Compound, Space group, Method, Volume [Å³/atom], measured
InSe, I-42d, r²SCAN, 31, -
NaAgF2, Pmmn, r²SCAN, 13, -
Pt8Si, Cmmm, r²SCAN, 15, -
BaSr2UN4, Fmm2, r²SCAN, 19, -
hexagonal K3Bi, P6_3/mmc, r2SCAN+rVV10, 44, volume = 45.17 Å³/atom (diffraction)
Li3Al4, P-4m2, r²SCAN, 18, -
SnSe2, Pmc2_1, HSE06+D3, 29, SnSe2 (P-3m1): volume = 25.74 Å³/atom (diffraction)
TiPN3, Cmc2_1, r²SCAN, 11, -